Simulation summary

Calculations on C2H12F6N6Ti (No. 12) (-1.2% biaxial strain parallel to (001)) with GW (G0W0@r2SCAN) yield a calculated smallest direct gap of 6.996 eV.

Calculations on KBe2BO3F2 (No. 155) (initialized in the C2 phase) with DFT-r2SCAN yield a calculated smallest direct gap of 6.994 eV. In the lab, it shows an optical gap of 8.43 eV (UV absorption edge).